DFT results

## Li₁₇MnN₆ [No. 25]
HSE results
theoretical bandgap: 0.00 eV

## Ca₂₀Si₈O₃₃(CO₃)₃ [No. 1]
r²SCAN results
theoretical bandgap: 3.25 eV

## VS₃ [No. 11]
HSE results
theoretical bandgap: 1.54 eV

## InRuO₄ [No. 14]
r²SCAN results
theoretical bandgap: 0.63 eV

## CsYSc₃Ru₃Sn [No. 119]
r²SCAN results
theoretical bandgap: 0.00 eV

## TlZnB5O10 [Ibam]
HSE results
theoretical bandgap: 3.89 eV

## CsCuHfSe₃ [No. 11]
HSE results
theoretical bandgap: 1.26 eV
measured: CsCuHfSe3 (Cmcm): band gap = 1.2 eV (powder, diffuse reflectance)

## Sc₂TeS₂ [No. 71]
HSE results
theoretical bandgap: 1.61 eV